Simulation summary

In the lab, unstrained CaSb2O6 (P-31m) shows a volume of 13.27 Å³/atom (294 K, diffraction). PBEsol gives PbSb2O6-type CaSb₂O₆ (uniaxial [11̄00] strain of +2.25%) a volume of 13.5 Å³ per atom.